## Ir-Co-Ni compound IrCo2Ni, (100) film, film thickness ca. 10 Å, Miller indices {100} in the underlying tetragonal lattice, Al substitution at the outermost Co positions
DFT-r2SCAN results
net magnetization: 0.99 μB/atom

## Co-Fe compound CoFe in Cmmm, No. 65, (010) facet, d_slab = 8.1 Å
RPBE results
net magnetization: 2.28 μB/atom

## Rh-Co-Ni compound RhCo2Ni2 in Immm, No. 71
DFT (LDA) results
net magnetization: 1.02 μB/atom

## Rb-Fe-Bi compound RbFe2Bi2 in I4/mmm, No. 139, (101) facet, d_slab = 7.0 Å
DFT-PBEsol results
net magnetization: 0.97 μB/atom

## ScFeCl6 in R3
HSEsol results
net magnetization: 0.62 μB/atom

## RhCo in P63/mmc, (10-10) surface, 4.6 Å film
DFT-PBE results
net magnetization: 1.33 μB/atom

## VFe in R-3m
DFT-PBE results
net magnetization: 0.38 μB/atom
expt.: VFe (Pm-3m): saturation moment per atom = 0.41 μB (saturation magnetisation)

## Ni, (001) facet, d_slab = 7.0 Å
DFT-PBE results
net magnetization: 0.68 μB/atom

## Cr3S4-type Co3Se4
DFT-PBE results
net magnetization: 0.03 μB/atom

## iron nickel boride FeNiB2 in Amm2, No. 38, (010) facet, d_slab = 8.4 Å
BLYP results
net magnetization: 0.25 μB/atom

## Ni-Cu compound Ni2Cu3 in R-3m, No. 166, (10-11) facet, d_slab = 8.7 Å
DFT-PBE results
net magnetization: 0.13 μB/atom

## L12 Co3Ti in Pm-3m, No. 221, (111) facet, d_slab = 6.1 Å
DFT-PBE results
net magnetization: 0.75 μB/atom

## Fe-Co-Pd compound Fe2CoPd in P4/mmm, No. 123, (110) facet, d_slab = 7.8 Å
DFT (LDA) results
net magnetization: 1.96 μB/atom

## Pd, (001) film, approx. thickness 10 Å, Co instead of the outermost Pd
DFT (LDA) results
net magnetization: 0.98 μB/atom

## manganese iron palladium silicide MnFePdSi, (110) film, approx. thickness 8 Å, Cu instead of the outermost Fe
DFT-r2SCAN results
net magnetization: 1.22 μB/atom

## FeAl in Pm-3m, (110) surface, 10.2 Å film
DFT-PBE results
net magnetization: 0.64 μB/atom

## Co4SiGe in P21/m, (010) surface, 7.4 Å film
DFT (LDA) results
net magnetization: 0.48 μB/atom

## Fe2P-type FeMnP
DFT-PBEsol results
net magnetization: 1.34 μB/atom

## copper oxide CuO, (101) film, approx. thickness 8 Å, S instead of the outermost O
PBE+D4 results
net magnetization: 0.05 μB/atom

## Fe-Ni compound Fe3Ni in Cmmm, No. 65, (010) facet, d_slab = 7.8 Å
WC results
net magnetization: 2.10 μB/atom

## ClINiO8 in R3, No. 146
PBE0 results
net magnetization: 0.18 μB/atom

## Fe, (001) film, approx. thickness 9 Å, Co instead of the outermost Fe
DFT-PBEsol results
net magnetization: 2.22 μB/atom

## Pd-Ni compound PdNi2 in P-3m1, No. 164
DFT-r2SCAN results
net magnetization: 0.62 μB/atom

## CoCu2 in I4/mmm
DFT-PBE results
net magnetization: 0.55 μB/atom

## tin oxide SnO2, (001) film, approx. thickness 8 Å, V instead of the outermost Sn
DFT-PBE results
net magnetization: 0.13 μB/atom

## Eu-Pt-Ga compound EuPtGa3 in Fmm2, No. 42
DFT-PBEsol results
net magnetization: 1.38 μB/atom

## FeNiCl4 in C2/m, sheet, 2 layers
rev-vdW-DF2 results
net magnetization: 1.00 μB/atom

## L10 FeNi
DFT-PBEsol results
net magnetization: 1.58 μB/atom
expt.: Fe0.5Ni0.5 (alloy, Fm-3m): saturation moment per atom = 1.56 μB (single crystal, 300 K, disordered, volume magnetization)

## rock-salt NiO, (001) facet, d_slab = 4.1 Å
DFT-r2SCAN results
remark: not the ground state
net magnetization: 1.00 μB/atom

## NiAs-type CrTe
DFT-r2SCAN results
net magnetization: 1.98 μB/atom
expt.: saturation moment per atom = 1.25 μB (0 K)

## ordered MnSe0.5Te0.5 in R3m, No. 160
DFT-PBEsol results
remark: not the ground state
net magnetization: 2.40 μB/atom

## FeSb2, (010) film, about 10 Å thick
WC results
net magnetization: 0.49 μB/atom